First-principles data

r2SCAN-L run on ordered CaIn0.5Ga0.5As [P4mm], at 3 GPa finished: near-Fermi-level density of states (DOS, window half-width ≈ 0.2 eV) = 0.289 states/eV per atom
DFT-r2SCAN run on Be3Hg2SSe4 [R3m] finished: computed band gap = 0.22 eV
DFT-r2SCAN run on Sr2CdSn3 [Cm] finished: mean atomic volume = 30.3 Å3/atom
DFT-HSE06 run on SbSAt [P21/m] finished: me* = 0.24 m₀
DFT-r2SCAN run on V2O [P-3m1], on the lattice of Ti2O finished: nearest-neighbor distance averaged over all atoms = 2.133 angstrom, ⟨d⟩ from the V site to its 3 NNs = 2.133 angstrom
PET-OMat-S (machine-learned potential) run on MoRuIrO6 [P3m1], +1% biaxial strain in the (0001) plane finished: lowest zone-centre optic mode frequency (negative when imaginary) = 144.1 cm-1
TASK run on Hf2CuAs4 [P-4m2] finished: computed band gap = 0.00 eV
DFT-HSE06 run on Zr2Zn2GaSn [P-6m2], on the lattice of Zr2Zn2GaAl finished: near-Fermi-level density of states (DOS, window half-width ≈ 0.2 eV) = 0.218 states/eV per atom
DFT-PBEsol run on Pb5CdS6 [C2/m] (remark: doubtful) finished: static εr = 98.9
EAM (force field) run on CoPt3Al4 [R3], at 4.5 GPa (remark: without LO-TO splitting) finished: highest Γ-point phonon frequency = 336 cm-1
SevenNet-l3i5 (machine-learned potential) run on InGaPAs [Pm] finished: mean atomic volume = 25.0 Å3/atom
SevenNet-l3i5 (machine-learned potential) run on BaRh2Sn2 [I4/mmm] finished: formation enthalpy = -0.63 eV/atom
vdW-DF-cx run on As2SSe2 [R-3m], -1.5% biaxial strain in the (0001) plane finished: lowest zone-centre optic mode frequency (negative when imaginary) = 68.66 cm-1
DFT-r2SCAN run on NaCl-type baria, +1.2% biaxial strain in the (001) plane finished: theoretical density = 5.885 g/cm^3, nearest-neighbor distance averaged over all atoms = 2.748 angstrom, minimum distance from O to its nearest neighbors = 2.748 angstrom, distance from O to its farthest first-shell neighbor = 2.805 angstrom, perpendicular strain ε⊥ along the (001) normal = -0.852 % [experiment: unstrained BaO (rock salt, Fm-3m): density 5.992 g/cm³ (298 K, X-ray density)]
SOGGA run on PdIn [Pm-3m], +0.75% uniaxial strain along [111] finished: lowest zone-centre optic mode frequency (negative when imaginary) = 145.2 cm-1
BEEF-vdW run on YMn2Ge2 [I4/mmm] finished: mean atomic volume = 16.9 Å3/atom
DFT (LDA) run on K3BiSe4 [Cmmm] finished: formation enthalpy = -0.77 eV/atom
MACE-MPA-0 (machine-learned potential) run on stannite CZGeS [I-42m] finished: formation enthalpy = -0.45 eV/atom
DFT (LDA) run on TlGaSSe [C2/m] (remark: doubtful: the gap is so narrow that the bands may be inverted) finished: harmonic mean of the directional hole effective masses = 0.300 m₀
r2SCAN+D3(BJ) run on α-Bi2SeO5, +3% biaxial strain in the (001) plane finished: a-axis lattice constant = 11.70 angstrom, b-axis lattice constant = 16.76 angstrom, lattice parameter c = 5.397 angstrom, theoretical density = 7.244 g/cm^3, nearest-neighbor distance averaged over all atoms = 1.931 angstrom, minimum distance from Se to its nearest neighbors = 1.695 angstrom [experiment: Bi2SeO5 (Aem2): a = 11.425, b = 16.244, c = 5.487 Å (293 K, diffraction, on the paper's own axes)]
SOGGA run on Zn6In2N [Fm-3m] finished: lowest zone-centre optic mode frequency (negative when imaginary) = 48.96 cm-1
Stillinger-Weber (force field) run on ordered Cd0.6Hg0.4Se [R3m], -1% biaxial strain in the (10-10) plane finished: mean atomic volume = 27.5 Å3/atom
HISS run on Co3N (tricobalt nitride) [P6_322] (remark: doubtful: the cell isn't fully relaxed) finished: magnetic moment = 1.57 μ_B/atom
DFT-HSE06 run on Zr2Au [I4/mcm] (remark: doubtful: it includes the strain energy of another functional's geometry) finished: formation enthalpy = -0.33 eV/atom